[r2SCAN+D3(BJ)] CAsF5N2OTe2 [No. 14]: mean electron effective mass = 2.50 electron masses
[RPA@r2SCAN] Hf2CN [No. 12]: formation energy = -1.5 eV per atom
[DFT-HSE06] Co6CdCu2Si3 [No. 65] (remark: doubtful: a missing or small moment may come from starting with too little spin, or none): density of states within about 0.4 eV of the Fermi level = 0.303 states/eV per atom
[MACE-MPA-0 (machine-learned potential)] TiRuPt2Si5 [P3m1]: volume = 16 Å³ per atom
[PET-OMat-S+D3(BJ) (machine-learned potential)] C26H10N4 [No. 2], P = 6 GPa: lowest optical phonon at the zone centre (negative if imaginary) = 69.03 cm⁻¹
[DFT-PBEsol] Cs2K2HfS4 [C222]: mean electron effective mass = 0.53 electron masses
[DFT-r2SCAN] BaZn2 [No. 74]: elastic Debye temperature = 142.3 K
[DFT-r2SCAN] TiFeO3 [R3c]: formation energy = -2.6 eV per atom [experiment: TiFeO3 (R-3): formation enthalpy -1246.4 kJ/mol (298 K)]
[DFT-PBEsol] Na5AuAs2 [No. 166]: volume = 23 Å³ per atom
[DFT-PBEsol] Ta5Ag3 [No. 12], (010) in-plane biaxial strain of +1.6%: calculated band gap = 0.0 eV
[DFT-HSE06] SrGeS3 [Pm-3m]: density of states within about 0.2 eV of the Fermi level = 0.332 states/eV per atom
[DFT-r2SCAN] Hf3Zr3PdSb2 [No. 189], (0001) in-plane biaxial strain of +4.5%: volume = 23 Å³ per atom
[DFT-PBEsol] In2BiTe [No. 123]: bulk modulus = 50 GPa
[PBEsol+SOC] Mn6PtPd [No. 225]: net magnetic moment = 0.4 μB per atom
[rev-vdW-DF2] InSb4Te7 [No. 164]: volume = 32 Å³ per atom
[vdW-DF2] Co6NiGe4 [No. 156]: net magnetic moment = 0.3 μB per atom
[DFT-PBEsol] CoPtPdNi5 [No. 123], -1% [110] uniaxial strain: density of states within about 0.2 eV of the Fermi level = 1.407 states/eV per atom, spin polarisation near the Fermi level = -69.15 %, largest spin moment on one atom = 1.852 μB, energy relative to the unstrained cell = 0.975 meV/atom, uniaxial stress, positive in tension = -2.679 GPa
[MACE-MPA-0 (machine-learned potential)] TaCr2B4 [No. 71]: volume = 9 Å³ per atom
[MN12-SX] C2H10N2OTe3W [No. 14]: calculated band gap = 1.9 eV
[DFT-PBEsol] Fe4Pt [No. 87], up-up-down spin configuration: mean distance to the nearest neighbour = 2.476 Å
[HSE12] Hf2S3 [No. 12]: density of states within about 0.2 eV of the Fermi level = 0.312 states/eV per atom
[WC] Li2InGaSe2Te2 [No. 1] (remark: doubtful: it includes the strain energy of another functional's geometry): energy relative to the C2 order = 40.25 meV/atom
[PET-OMat-S (machine-learned potential)] Lu8AsP3Sb4 [I4/mmm]: elastic constant C44 = 30.88 GPa, Poisson's ratio (Hill average) = 0.243, longitudinal speed of sound in a polycrystal = 3.942 km/s, transverse speed of sound in a polycrystal = 2.298 km/s, elastic Debye temperature = 259.1 K
[vdW-DF-cx] Sc5Pt4Sn [P4/mmm], +2.4% uniaxial strain along [100], other dimensions held: density of states within about 0.2 eV of the Fermi level = 0.649 states/eV per atom
[DFT-PBEsol] SrCuGe3 [No. 107]: density = 6.287 g/cm³, mean distance to the nearest neighbour = 2.610 Å, lattice constant a = 4.428 Å, lattice constant c = 9.942 Å, mean distance from the Cu site to its 5 nearest neighbours = 2.456 Å
[DFT-PBEsol] FePSe [P21/c] (remark: doubtful: the gap is so narrow that the bands may be inverted): hole mass (harmonic mean over directions) = 0.934 m_e
[DFT-PBEsol] RbSrCl3 [No. 148]: volume = 35 Å³ per atom
[PET-OMat-S (machine-learned potential)] Pd7PbAs2 [No. 139]: bulk modulus = 127 GPa
[rVV10] C8H10N14O4 [No. 2], (001) in-plane biaxial strain of -2%: volume = 9 Å³ per atom [experiment: unstrained C8H10N14O4 (P-1): volume 9.96 Å³/atom (150 K, diffraction)]
[DFT-HSE06] AlIn5P4Sb2 [No. 8]: calculated smallest direct gap = 0.651 eV
[DFT-PBEsol] cesium tetraiodozincate (Cs2ZnI4) [No. 11], keeping the Cs2CdI4 lattice: shear modulus (Hill average) = 2.92 GPa, Young's modulus (Hill average) = 7.35 GPa, Poisson's ratio (Hill average) = 0.262, longitudinal speed of sound in a polycrystal = 1.468 km/s, transverse speed of sound in a polycrystal = 0.834 km/s
[MS1] HgZn3SSe3 [No. 8]: hole mass (harmonic mean over directions) = 0.243 m_e